Simulation summary

Calculations on CdBiO2Br (space group #107) with HSE06+D3 yield a calculated E_gap of 2.7 eV. Measurements on CdBiO2Br (alloy, I4/mmm) find a band gap of 2.76 eV (nanostructure, diffuse reflectance). With r2SCAN+rVV10, we obtain for intermetallic KPtAl (space group #129) a density of 5.95 g/cm³, an E_coh of 4.13 eV atom⁻¹ and a Fermi-level density of states of 0.49 per eV per atom. Calculations on β-VO(PO4) (space group Pnma) with G0W0 from r2SCAN yield a bandgap calculated with G0W0 of 3.72 eV. With PBE bands corrected to HSE06 with PBE electron-phonon scattering, in energy-diffusion and device equations, we obtain for 10 µm of 4H-BN, doped to 5e16 cm⁻³ a VBR of 1760 V and a critical electric field of 6.84 MV/cm. Calculations on samarium scandium oxide (space group #167) with DFT-r2SCAN yield a density of 6.34 g/cm³ and an E_hull (compound itself excluded from the hull) of 66 meV/atom. Calculations on TiIr3B4 (titanium iridium boride) (space group #176) with DFT-r2SCAN yield a volume per atom of 10 Å3/atom. With DFT-PBE, we obtain for the (0001) surface of KAuGe (space group P63/mmc) a surface energy γ of 0.3 J/m^2. Calculations on intermetallic Hf2IrPt4Au (10-10) (space group #189) with DFT-r2SCAN yield a WF of 5.0 eV. With VASP (PBEsol), we obtain for ZnSe with Li impurities at 10^17.95 cm⁻³, grown at 1000 °C under conditions corresponding to 1 on a scale from anion-poor (0) to anion-rich (1) a log10 of the p-type carrier density in 1/cm³ of 18.30, a log₁₀ of the solubility C_sol in cm⁻³ of 20.85 and a supersaturation of the dopant of -1.02 eV. Calculations on the compound ScIr (B2) with iridium richness equal to 0.67 with PBE surface energies in the Wulff construction yield a fractional area of exposed {100} planes of 1.37 %. With r2SCAN+rVV10, we obtain for ThIr3B2 (thorium iridium boride) (space group #191) a magnetic moment of 0.0 μB/atom. With PBE bands matched to HSE06, with golden-rule ionisation and PBE phonon scattering in an energy-diffusion equation, we obtain for 0.92 µm of GaAs, doped to 1e15 cm⁻³ a field at which a hole creates 10⁴ electron–hole pairs per centimetre travelled of 0.296 MV/cm.